Simulation summary

r2SCAN with independent particles and HSE06's gap, where absorption reaches 1 per μm gives Zn8In8SbP7S8 [P1] (gap: HSE06, wavelength: 589, thickness: 500) an E(α = 1 μm⁻¹) of 1.58 eV.

DFT (r2SCAN) predicts that ZrBiO4 [P-1] has a STH level depth of 1.06 eV and a STH binding energy of 0.44 eV.

DFT (r2SCAN) predicts that the (012) surface of BaAu2P4 [Fddd] has a surface energy γ of 0.64 J/m2.

DFT (r2SCAN) gives Mo2In18NiO36 (001) [P1] a surface energy γ of 0.73 J/m2.

DFT (r2SCAN) predicts that Rb2AgAsS4 [P-1] has a mean atomic volume of 28.6 A^3/atom.

hybrid DFT (HSE06) gives InBi3O6 [R-3] a net magnetization of 0.00 μB/atom.

hybrid DFT (HSE06) predicts that CdLu2S4 [Fd-3m] has a computed VBM–CBM gap of 2.13 eV. In the lab, it shows a band gap of 2.5 eV (powder, 300 K, optical).

r2SCAN+rVV10 gives PdTl2Br4 [P4/mmm] a ρ_calc of 5.95 g/cm3, a formation energy ΔEcp relative to the most competing phases of 11 meV atom⁻¹ and a cohesive energy of 2.87 eV atom⁻¹.